CsK5O2I2 (P4/mmm) by r2SCAN+rVV10 => V/N 31.0 Å3/atom
CTlZr3 (Pm-3m) by r2SCAN => V/N 19.1 Å3/atom
NaCu4P2 (R-3m) by r2SCAN => V/N 15.0 Å3/atom
Hg2HfCl6 (P-1) by HSE06+D3 => V/N 25.5 Å3/atom
MnP (P63/mmc) by r2SCAN => V/N 14.1 Å3/atom [measured: MnP (Pnma): volume 12.34 Å³/atom (diffraction)]
Hg2Lu (P6/mmm) by r2SCAN+rVV10 => V/N 22.3 Å3/atom
GaMo3Te3 (P63/m) by r2SCAN+rVV10 => V/N 24.1 Å3/atom
Cs3FH2 (P4/mmm) by r2SCAN+rVV10 => V/N 25.2 Å3/atom
BiO6Ra2Sb (Fm-3m) by HSE06 => V/N 16.1 Å3/atom
LiCoO2 (R3m) by r2SCAN+U => V/N 8.2 Å3/atom [measured: LiCoO2 (R-3m): volume 8.06 Å³/atom (diffraction)]
CaCu4P2 (R-3m) by r2SCAN => V/N 14.7 Å3/atom
B3BeCsN4 (P63/mmc) by r2SCAN => V/N 15.4 Å3/atom
Ba5Sn3 (I4/mcm) by r2SCAN => V/N 44.1 Å3/atom [measured: volume 42.66 Å³/atom (diffraction)]
AsBaFMn (P4/nmm) by r2SCAN => V/N 21.9 Å3/atom
BaGeZn (P63/mmc) by r2SCAN => V/N 27.6 Å3/atom [measured: volume 27.68 Å³/atom (diffraction)]
As4Sn (R-3m) by rev-vdW-DF2 => V/N 21.8 Å3/atom